First-principles data

Task: estimate the DFT-HSE06 result for CaPtPdGe2 in I-4m2.
Answer: bulk elastic modulus 98 GPa

Q: What does DFT-PBEsol give for TiPd2O6 in P-31m?
A: The bulk elastic modulus is 223 GPa.

Q: What does DFT-PBEsol give for tetragonal beta-Bi₂O₃?
A: The bulk elastic modulus is 29 GPa.
When it is measured, the bulk modulus is 38 GPa (powder, synchrotron X-ray diffraction in a diamond anvil cell).

Task: estimate the DFT-PBEsol result for chalcopyrite AgGaS2 in I-42d.
Answer: bulk elastic modulus 72 GPa
As measured, AgGaS2 (I-42d) has a bulk modulus of 67 GPa (chalcopyrite).

Q: What does PET-OMAD-S+D3(BJ) (machine-learned potential) give for ZrPt2SSe5 in Cm (remark: doubtful: it relaxed to a cell whose proportions differ from the given one's by over 8%)?
A: The bulk elastic modulus is 54 GPa.

Task: estimate the rVV10 result for ScSiTe₃ in P3̄1m, no. 162.
Answer: bulk elastic modulus 28 GPa

Task: estimate the PET-OMat-S (machine-learned potential) result for Ca2FeO3 in Immm.
Answer: bulk elastic modulus 87 GPa

Task: estimate the MACE-MPA-0 (machine-learned potential) result for Sc₂Zn₅Ga in Amm2, no. 38.
Answer: bulk elastic modulus 70 GPa

Q: What does PET-OMat-S+D3(BJ) (machine-learned potential) give for Ag₃VSSe₃ in R3m, no. 160?
A: The bulk elastic modulus is 24 GPa.

Task: estimate the DFT-PBEsol result for MgHg₃STe₃ in Pmm2, no. 25 (remark: doubtful: differences from other cells or methods may come from unequal k-meshes, smearings or other settings).
Answer: bulk elastic modulus 43 GPa

Q: What does DFT-HSE06 give for ZnPtSn in F4̄3m, no. 216?
A: The bulk elastic modulus is 118 GPa.

Task: estimate the DFT-PBEsol result for W2MoSi2 in P4/mbm.
Answer: bulk elastic modulus 258 GPa

Task: estimate the PET-MAD-S 1.6 (machine-learned potential) result for Mg₂Zn₃SSe₄ in R3m, no. 160.
Answer: bulk elastic modulus 56 GPa

Q: What does PET-MAD-S 1.6 (machine-learned potential) give for Ti₆Ge₂Ta in P6̄2m, no. 189?
A: The bulk elastic modulus is 119 GPa.

Q: What does PET-OMat-S (machine-learned potential) give for FePdNi in Imm2, no. 44?
A: The bulk elastic modulus is 148 GPa.

Task: estimate the PET-OMat-S (machine-learned potential) result for YCu in Cmcm, no. 63 (using the YAu cell parameters).
Answer: bulk elastic modulus 41 GPa
When unstrained YCu (Pm-3m) is measured, the bulk modulus is 70.5 GPa (single crystal, from single-crystal elastic constants).